Simulation summary

Task: estimate the rev-vdW-DF2 result for a neutral W-on-S antisite (WS) (site 2 of 3) in TaWS<sub>3</sub>Te [P3m1, no. 156] (24-site supercell).
Answer: average outward breathing displacement of the defect's nearest neighbours -0.248 Å and maximum atomic displacement in the host lattice 0.310 Å

Q: What does PBE0@PBE give for the (0001) facet of corundum-type In<sub>2</sub>O<sub>3</sub> (4.9 Å thick film)?
A: The calculated minimum direct band gap is 3.304 eV.
Measurements on bulk In2O3 (bixbyite, Ia-3) find a band gap of 2.9 eV.

Q: What does rev-vdW-DF2 give for P at the S position (PS) in ZrSnSSe<sub>3</sub> [P3m1, no. 156] (1 out of 4) (remark: doubtful: it includes the strain energy of another functional's geometry)?
A: The energy of substitution is 2.34 eV.

Q: What does DFT (LDA) give for a neutral Mg vacancy in MgZnO2 [R-3m] (32-atom cell, from the pure elements) (remark: doubtful: it includes the strain energy of another functional's geometry)?
A: The energy of formation is 8.44 eV.

Q: What does TPSS give for the (010) surface of Al3P2As [Imm2] (11.7 Å film)?
A: The IP is 5.56 eV.

Q: What does DFT (PBE) give for the (11-20) surface of ferroelectric LiNbO3 [R3c] (7.8 Å film)?
A: The electron affinity (EA) is 4.12 eV.
Experiment gives LiNbO3 (R3c) an electron affinity of 1.5 eV.

Task: estimate the rev-vdW-DF2 result for a neutral Li vacancy (VLi) in InLiO [P4/mmm, no. 123] (24-site supercell).
Answer: electronic density of states near the Fermi level (within about 0.4 eV) 0.221 states/eV per atom

Task: estimate the DFT (r2SCAN) result for Co at the Si position (CoSi) (next to 1 Ge and 3 Si) in SiGe [P-1, no. 2] (1 out of 16) (remark: doubtful).
Answer: total magnetic moment per cell 1 μ_B

Task: estimate the DFT (r2SCAN) result for the (110) facet of EuSrO<sub>2</sub> [P4/mmm, no. 123] (5.1 Å thick film) (remark: doubtful).
Answer: electronic density of states near the Fermi level (within about 0.2 eV) 0.630 states/eV per atom and spin polarization ratio near the Fermi energy 94.28 %

Q: What does DFT (r2SCAN) give for a neutral Sc-on-Bi antisite (ScBi) in ScBiO<sub>2</sub>S [P-6m2, no. 187] (vs. pure elements, 30 atoms/cell)?
A: The energy of formation is -5.99 eV.

Q: What does r²SCAN+rVV10 give for a sheet of VSe<sub>2</sub> [P-3m1, no. 164] (3L)?
A: The work function φ is 5.21 eV.
In experiments on VSe2 (P-3m1), the work function is 5 eV (film, 1 layer, 300 K, synchrotron photoemission).

Task: estimate the DFT (r2SCAN) result for the (110) facet of BaMg<sub>2</sub>Tl [Fm-3m, no. 225] (8.1 Å thick film) (remark: doubtful).
Answer: electronic density of states near the Fermi level (within about 0.2 eV) 0.540 states/eV per atom

Q: What does DFT (PBE) give for a (111) film of Ni (~10 Å thick)?
A: The unit cell dimension a is 2.488 Å, the average nearest-neighbour interatomic distance is 2.471 Å and the vertical distance between the top and bottom atoms is 8.070 Å.

Q: What does DFT (PBEsol) give for NaBiSSe [R3m, no. 160]?
A: The unit cell dimension a is 4.088 Å and the unit-cell edge length c is 20.63 Å.

Q: What does DFT (PBEsol) give for Ta2MoSi6 [C222]?
A: The E<sub>f</sub> is -0.57 eV per atom.

Task: estimate the DFT (PBEsol) result for a (110) film of FeRh (about 10 Å thick, with Zr for the outermost Fe).
Answer: work function φ 3.95 eV

Task: estimate the DFT (LDA) result for CoNiSi<sub>4</sub> [P4/mmm, no. 123].
Answer: electronic density of states near the Fermi level (within about 0.2 eV) 0.207 states/eV per atom

Task: estimate the MACE-MPA-0 (machine-learned potential) result for HfMoO<sub>5</sub> [Pmc2<sub>1</sub>, no. 26].
Answer: elastic-constant Debye temperature T<sub>D</sub> 220.3 K

Task: estimate the hybrid DFT (HSE06) result for the (010) surface of Mg2CdZnO4 [Cm] (5.1 Å film).
Answer: IP 6.61 eV

Task: estimate the DFT (LDA) result for HfCl<sub>4</sub> [P2/c, no. 13] (remark: doubtful: it includes the strain energy of another functional's geometry).
Answer: E<sub>f</sub> -2.04 eV per atom
In experiments on HfCl4 (P2/c), the formation enthalpy is -236.66 kcal/mol (298 K, chlorination calorimetry).

Q: What does r²SCAN+rVV10 give for HfZrTiN<sub>3</sub> [Imm2, no. 44]?
A: The electronic density of states near the Fermi level (within about 0.2 eV) is 0.376 states/eV per atom.

Task: estimate the rVV10 result for a (0001) film of CoCu2 (about 13 Å thick ({111} on the underlying cubic axes), with Au for the outermost Cu).
Answer: electronic density of states near the Fermi level (within about 0.2 eV) 0.912 states/eV per atom, spin polarization ratio near the Fermi energy -64.61 % and largest atomic spin magnetic moment 1.671 μ_B

Q: What does HSE06@PBE give for the (001) facet of rock-salt PbS (11.8 Å thick film)?
A: The IP is 4.64 eV.
When PbS (Fm-3m) is measured, the ionisation energy is 5 eV (photoemission threshold).

Task: estimate the DFT (r2SCAN) result for the (101) surface of tetragonal TlSe [I4/mcm] (8.1 Å film).
Answer: IP 5.21 eV